Formula; Symmetry; Method; Volume per atom [Å³/atom]; measured
BiScSe3; Pnma; r²SCAN+rVV10; 26.5; -
Cs2S2; Immm, no. 71; r²SCAN; 43.0; volume 43.97 Å³/atom (diffraction)